Simulation summary

Compound  Space group  Case  Functional  Result  measured
KCaP  P4/nmm  -  r2SCAN  length of lattice vector a 5.018 Å; unit-cell edge length c 7.479 Å; density 1.942 g cm⁻³; average nearest-neighbor distance ⟨dNN⟩ 2.998 Å  -
cubic BaZrRhAl  F-43m, no. 216  -  mBJ  calculated band gap Eg 0.0 eV  -
face-centered cubic Ir  -  -0.8% uniaxial deformation along [110]  GFN1-xTB (tight binding)  mean atomic volume 15 Å³/atom  unstrained Ir (Fm-3m): volume 14.15 Å³/atom (diffraction)
YGaSi2O7  C2  -  PBEsol  longitudinal sound velocity vl (polycrystalline) 7.346 km/s; transverse wave speed cT in a polycrystalline solid 3.803 km/s; elastic Debye temperature θD 563.6 K  -